DFT results

1. MgBeSe₄ (P2₁/c, No. 14): DFT (PBE) formation energy from the elements -0.53 eV atom⁻¹
2. akimotoite (MgSiO₃) (R3̄, No. 148): PW91 volume 9.0 Å^3/atom [lab value: volume 8.75 Å³/atom (diffraction)]
3. Cs₂Al₂SO₃ (R3̄m, No. 166), (0001) in-plane biaxial strain of +0.75%: DFT (LDA) orientationally averaged effective hole mass (harmonic average) 1.808 m_0
4. In8N7As (Cm), +2% biaxial strain in the (100) plane: DFT (PBE) DOS within ~0.4 eV of EF 0.057 states/eV per atom, strain energy 7.874 meV atom⁻¹, half-trace of the in-plane stress tensor (compression negative) 3.571 GPa
5. PtZnAl2 (P-3m1): PET-OMAD-S (machine-learned potential) K0 75 GPa
6. AgCrSeTe (R3m, No. 160), at 2 gigapascals: DFT (PBEsol) cell length a 4.298 angstrom, unit-cell parameter c 18.79 angstrom, crystal density 6.072 g/cm^3, average nearest-neighbour interatomic distance 2.431 angstrom, minimum distance from Ag to its nearest neighbors 2.503 angstrom, volume change -4.402 %
7. Sc₂O₃ (R3m, No. 160), uniaxial strain ∥ [11̄00]: -1%: rigid-ion Morse (force field) volume 12.6 Å^3/atom [lab value: unstrained Sc2O3 (Ia-3): volume 11.96 Å³/atom (diffraction)]
8. Ba₂ZrTiO₆ (P4/mmm, No. 123), uniaxial strain ∥ [001]: +1.6%: hybrid DFT (HSE06) theoretical Eg (direct) 3.688 eV
9. Sn5ZnO6 (Pmm2), -1% uniaxial strain along [010]: GLLB-SC orientationally averaged effective hole mass (harmonic average) 0.800 m_0
10. Lu₂ScAlO₆ (I4/m, No. 87): DFT (r2SCAN) electron band mass 0.89 m_0
11. MgLa₂O₄ (I4/mmm, No. 139), uniaxial strain ∥ [110]: +0.8%: DFT (LDA) (remark: doubtful) orientationally averaged effective hole mass (harmonic average) 1.840 m_0
12. MgZn₂O₃ (P3m1, No. 156): HSE06@PBE theoretical Eg (direct) 2.970 eV [lab value: MgZn2O3 (alloy, P63mc): band gap 3.99 eV (film, optical transmission)]
13. cubic KFeO₂, using the KAlO₂ cell parameters: DFT (PBEsol) average nearest-neighbour interatomic distance 2.139 angstrom, mean Fe-site bond distance (CN = 4) 1.741 angstrom
14. HInO₂ (Pmn2₁, No. 31), (001) in-plane biaxial strain of -1.2%: PET-OMat-S (machine-learned potential) strain energy 2.040 meV atom⁻¹, half-trace of the in-plane stress tensor (compression negative) -2.658 GPa
15. NiCuZn₂ (Pmmm, No. 47): AM05 (remark: without LO-TO splitting) highest optical phonon frequency at Γ 252 cm⁻¹
16. Hf₅S₆Se₄ (P3̄m1, No. 164), P3̄m1 ordered phase, 20% dissimilar pairs: optB88-vdW (remark: doubtful: it includes the strain energy of another functional's geometry) configurational energy (P3m1 ordering taken as zero) -0.067 meV atom⁻¹